Simulation summary

compound  space group  system  functional  result  expt.
KNa₂VO₄  Ama2, No. 40  -  r²SCAN  density 2.73 g/cm3; energy above the convex hull of competing phases 49 meV per atom; cohesion energy 4.69 eV per atom  -
K2Ni2TeO6  Cmcm  -  r²SCAN+U  formation energy from the elements -1.5 eV per atom  -
V₃RuOs₂Be₂  C2, No. 5  -  GGA-PBE  formation energy from the elements -0.3 eV per atom  -
L12 NaPb₃  -  -  GGA-PBE  average volume per atom 30 A^3/atom  volume = 28.93 Å³/atom (diffraction)
Ni₂GeF₈  C2/m, No. 12  -  r²SCAN+rVV10  formation energy from the elements -2.3 eV per atom  -
V₆Pd  Cmmm, No. 65  -  GGA-PBE  density 6.92 g/cm3; energy above the convex hull of competing phases 135 meV per atom; cohesion energy 5.09 eV per atom; total density of states (TDOS) at E_F 1.61 per eV per atom  -
HfSe₅  Cmcm, No. 63  -  r²SCAN+rVV10  density 6.11 g/cm3; energy above the convex hull of competing phases 29 meV per atom; cohesion energy 4.12 eV per atom; total density of states (TDOS) at E_F 0.00 per eV per atom  -
YCoIrB₂  F222, No. 22  -  GGA-PBE  average volume per atom 13 A^3/atom  -
Gd2AgO4  Cmce  -  r²SCAN  density 8.18 g/cm3; energy above the convex hull of competing phases 5 meV per atom; cohesion energy 5.90 eV per atom  -
sodium tetrafluoroferrate(III) (NaFeF₄)  I4₁/a, No. 88  -  r²SCAN+U  energy above the convex hull of competing phases 55 meV per atom  -
NiC2N4H2  Pnnm  -  r²SCAN+rVV10  net magnetization 0.2 μB/atom  -
Rb₃Lu₂InO₆  C2/m, No. 12  -  HSE  calculated smallest direct gap 4.54 eV; density 7.02 g/cm3; energy above the convex hull of competing phases 18 meV per atom  -
VCl3  Fddd  -  r²SCAN+U+rVV10  average volume per atom 23 A^3/atom  VCl3 (R-3): volume = 22.62 Å³/atom (diffraction)
TiFeH₆  F4̄3m, No. 216  -  r²SCAN  density 3.57 g/cm3; energy above the convex hull of competing phases 68 meV per atom; cohesion energy 3.06 eV per atom  -
K2LiNiH6  Fm-3m  -  GGA-PBE  formation energy from the elements -0.2 eV per atom  -
KAgO  I4/mmm, No. 139  -  r²SCANh  net magnetization 0.0 μB/atom  -
BaHgGeSe₄  I4̄, No. 82  -  GGA-PBE  formation energy from the elements -0.8 eV per atom  -
Er₅Mg₃  Im3̄m, No. 229  spin polarisation off  GGA-PBE  average volume per atom 28 A^3/atom  -
TlNi2Se3  P-6m2  -  r²SCAN  maximum local magnetic moment 0.95 μ_B; volume magnetization μ_0M 0.00 T; spin polarization ratio at the Fermi energy (absolute value) 0.0 %; FM stabilisation energy against the most favourable competing order -100 meV per magnetic atom  -
Nd₂TeS₂  P3̄m1, No. 164  -  r²SCAN  density 5.47 g/cm3; energy above the convex hull of competing phases -17 meV per atom  -
SrHg(SeO₃)₂  P2₁/c, No. 14  -  r²SCAN  formation energy from the elements -1.3 eV per atom  -
dipotassium sulfate (K₂SO₄)  P6₃mc, No. 186  -  r²SCAN  net magnetization 0.0 μB/atom  -
Ta₂NiSe  P4/nmm, No. 129  -  r²SCAN+rVV10  average volume per atom 17 A^3/atom  -
Pd₃Au₂  C2/m, No. 12  -  r²SCAN+rVV10  average volume per atom 16 A^3/atom  -
MoHg₂P₂S₂  P3m1, No. 156  -  HSE  calculated smallest direct gap 0.31 eV  -
NaIn₃As₂Te₂  Pmc2₁, No. 26  -  r²SCAN+rVV10  net magnetization 0.0 μB/atom  -
MnNbBr₆  Pnnm, No. 58  -  r²SCAN+U+rVV10  density 4.43 g/cm3  -
CoCrO(PO4)  C2/c  -  r²SCAN+U  FM stabilisation energy against the most favourable competing order -17 meV per magnetic atom  -
magnesium polonide (MgPo)  F4̄3m, No. 216  -  r²SCAN+rVV10  density 5.33 g/cm3; energy above the convex hull of competing phases -367 meV per atom; cohesion energy 2.86 eV per atom  MgPo (NiAs type, P63/mmc): density = 6.7 g/cm³ (calculated from lattice parameters)
LiCu₂TaSe₄  P4̄2m, No. 111  -  vdW-DF-cx  net magnetization 0.0 μB/atom  -
Na₄Mg(C₂)(CN₂)₂  I4mm, No. 107  -  r²SCAN  average volume per atom 12 A^3/atom  -
Cs4RhSbCl12  P4/mmm  -  HSE  calculated band-gap energy 1.1 eV  -